According to HSE06, Ag2MnGaSe4 (C2, No. 5) has a largest atomic spin magnetic moment of 4.258 μ_B.

According to PBEsol+U, BaCuSnF6 (C2, No. 5) has a largest atomic spin magnetic moment of 0.773 μ_B.

According to HSE06, yttrium ruthenate (Y2Ru2O7) (Fd-3m, No. 227) (under biaxial strain of -3% in the (001) plane) (remark: doubtful: the run may have ended in a false, metastable or unconverged electronic or spin state) has a largest atomic spin magnetic moment of 0.075 μ_B. Experiment gives unstrained Y2Ru2O7 (cubic pyrochlore, Fd-3m) an ordered moment of 1.36 μB (for Ru, neutron powder diffraction).

According to PBEsol, CeAg3Sb2 (P-3m1, No. 164) has a largest atomic spin magnetic moment of 0.865 μ_B.

According to HSE06+SOC, Co2Ga2Se5 (P-3m1, No. 164) (under 3 GPa pressure) has a largest atomic spin magnetic moment of 1.356 μ_B and a largest orbital moment magnitude on any atom of 0.132 μ_B.

According to WC, FeSO4 (C2/c) (on the lattice of CuSO4) has a largest atomic spin magnetic moment of 3.465 μ_B. As measured, unstrained FeSO4 (CrVO4 type, Cmcm) has an ordered moment of 4.1 μB (for Fe).

At the LDA level, β-oxygen (O) (under biaxial strain of +1% in the (0001) plane) shows a largest atomic spin magnetic moment of 0.568 μ_B, a strain energy of 0.203 meV/atom and a half-trace of the in-plane stress tensor (compression negative) of 0.217 GPa.

According to PBEsol+SOC, CrInF6 (R-3, No. 148) has a largest atomic spin magnetic moment of 2.790 μ_B and a largest orbital moment magnitude on any atom of 0.040 μ_B.

According to HSE06, Na2InNiF8 (P2/m, No. 10) has a largest atomic spin magnetic moment of 0.910 μ_B.

According to rVV10, C8H28F6N2O4V2 (P-1, No. 2) (under 0.5 GPa pressure) has a largest atomic spin magnetic moment of 0.750 μ_B.

According to HSE06, Ca2IrInO6 (C2/m) has a largest atomic spin magnetic moment of 1.265 μ_B.

According to r²SCAN, CsRbMgCrH6 (P3m1) (spins alternating (0001) planes) has a largest atomic spin magnetic moment of 1.594 μ_B and an energy difference ΔE relative to the ferromagnetically initialised solution of -2.50 meV per Cr atom.

At the v2-sregTM level, BaSrZrMnO6 (F-43m, No. 216) (uud spin arrangement) shows a largest atomic spin magnetic moment of 2.627 μ_B.

According to HSE06, NaMnO2 (P2/c) has a largest atomic spin magnetic moment of 3.715 μ_B. Experimentally, NaMnO2 (C2/m) has an ordered moment of 2.92 μB (for Mn, neutron powder diffraction).

At the PBEsol level, Na2ScFeO4 (P2/m, No. 10) shows a largest atomic spin magnetic moment of 3.970 μ_B.

At the r²SCAN+SOC level, SrCo2O3 (Cmmm, No. 65) (remark: doubtful) shows a largest atomic spin magnetic moment of 1.369 μ_B.

At the HSE06 level, CoTiRhSe4 (Cm) shows a largest atomic spin magnetic moment of 1.861 μ_B.

At the PBEsol+SOC level, VInSbF6 (P3, No. 143) (ferromagnetic alignment) shows a largest atomic spin magnetic moment of 2.578 μ_B and a largest orbital moment magnitude on any atom of 0.056 μ_B.

According to PBEsol+SOC, Li3CrH6 (C2/m, No. 12) has a largest atomic spin magnetic moment of 2.812 μ_B and a largest orbital moment magnitude on any atom of 0.014 μ_B.

According to HSE06, Co3Al2Se6 (R3) has a largest atomic spin magnetic moment of 2.605 μ_B.

According to r²SCAN+rVV10, K2LiMnH6 (P-3m1, No. 164) has a largest atomic spin magnetic moment of 1.689 μ_B and a mL (most magnetic element) of -0.008 μ_B.

At the HSEsol level, NbCoSe2 (P-4m2) (+2.4% biaxial strain in the (001) plane) shows a largest atomic spin magnetic moment of 1.876 μ_B.

At the HSE06 level, Zn7CuO8 (P4/mmm, No. 123) (under biaxial strain of +1% in the (110) plane) shows a largest atomic spin magnetic moment of 0.787 μ_B.

At the HSE06 level, CaCrF6 (R-3m) (remark: doubtful: the run may have ended in a false, metastable or unconverged electronic or spin state) shows a largest atomic spin magnetic moment of 2.102 μ_B.